At the HSE06 level, ordered Sc<sub>2</sub>Se<sub>0.5</sub>S<sub>2.5</sub> (Cm) shows a calculated band gap E<sub>g</sub> of 1.71 eV.
At the r²SCAN level, MgHgSeS (P3m1) shows an incompressibility of 53 GPa.
At the derived from AMSET without the carriers' screening of phonons (r²SCAN's bands fitted to HSE06's, with spin-orbit coupling), and from the phonons' Boltzmann equation (r²SCAN+rVV10) level, beta-Zr<sub>2</sub>N<sub>2</sub>S shows a maximum n-type thermoelectric figure of merit at 600 K (κ<sub>L</sub> scaled from 300 K) of 0.054.
According to r²SCAN, Y<sub>4</sub>Cu<sub>2</sub>Cd<sub>3</sub> (P2/m) has an atomic volume of 23.3 Å³ per atom.
At the r²SCAN level, Li<sub>7</sub>W<sub>5</sub>O<sub>16</sub> (Cm) shows a highest magnetic moment on any atom of 0.14 Bohr magnetons.
At the Boltzmann equation in PET-MAD, on a structure that the potential relaxed and DFT didn't level, dibismuth triselenide (Bi<sub>2</sub>Se<sub>3</sub>) (R-3m) (temperature: 300) shows a directionally averaged lattice contribution to the thermal conductivity at room temperature (MLFF + BTE) of 1.85 W/m·K, a κ<sub>L</sub> along the highest-κ<sub>L</sub> direction (BTE, MLIP, 300 K) of 2.40 W/m·K, a lowest directional lattice thermal conductivity at room temperature from the Boltzmann transport equation with a machine-learning interatomic potential of 0.77 W/m·K, an anisotropy factor κ<sub>lat</sub>(max)/κ<sub>lat</sub>(min) at room temperature from the BTE with MLIP force constants of 3.10, an isotopically pure mean κ<sub>L</sub> at room temperature (MLIP, BTE) of 1.86 W/m·K and a mean relative phonon linewidth at room temperature (BTE, machine-learning potential) of 3.83 %. Experimentally, Bi2Se3 (R-3m) has a thermal conductivity of 1.8 W/(m K) (300 K, less the electrons' part).
According to r²SCAN, the (130) surface of SmCuIn2 (Cmcm) has an electron work function of 3.72 eV.
At the r²SCAN+rVV10 level, HfZr<sub>2</sub>Se<sub>6</sub> (P-3m1) shows an atomic volume of 25.5 Å³ per atom.
At the r²SCAN+U level, Li4V3OF11 (P1) shows a calculated minimum direct band gap of 0.98 eV.
According to Boltzmann equation in r²SCAN+rVV10, Mg2ZnO3 (Immm) (temperature: 300) has an average lattice thermal conductivity at room temperature (r2SCAN+rVV10) of 18.6 W/m·K, a worst-direction phonon thermal conductivity k<sub>ph</sub> at room temperature (Boltzmann transport, r2SCAN) of 16.65 W/m·K, a κ<sub>L</sub> anisotropy (max/min) at room temperature from the r²SCAN phonon BTE of 1.24, an average relative linewidth ⟨Γ/ω⟩ at room temperature from the r2SCAN phonon Boltzmann equation of 1.76 % and a proportion of κ<sub>L</sub> due to wave-like phonon tunnelling at room temperature (Boltzmann equation, r2SCAN) of 2.81 %.
At the r²SCAN+rVV10 level, Tm3S4 (Cmmm) shows an atomic volume of 22.3 Å³ per atom.
According to r²SCAN, Hf<sub>2</sub>ZrIrN (Cmcm) has a shear modulus μ of 92 GPa and a modulus of elasticity in tension of 238 GPa.
At the r²SCAN+rVV10 level, Ra3SbO (Pm-3m) shows a calculated band gap E<sub>g</sub> of 0.00 eV.
At the r²SCAN level, GdMgGaO<sub>4</sub> (Pnma) shows a mass per unit volume of 6.93 g/cm3, an E<sub>hull</sub> (compound itself excluded from the hull) of 86 meV atom⁻¹ and a crystal binding energy relative to isolated atoms of 5.73 eV/atom.
At the r²SCAN level, the (001) surface of RaTi2O5 (Pnma) shows an ionization energy of 5.88 eV.
At the r²SCAN, from the optical spectrum level, kappa-phase Hf<sub>9</sub>W<sub>4</sub>S shows a plasma frequency ω<sub>p</sub> of the free electrons of 2.09 eV.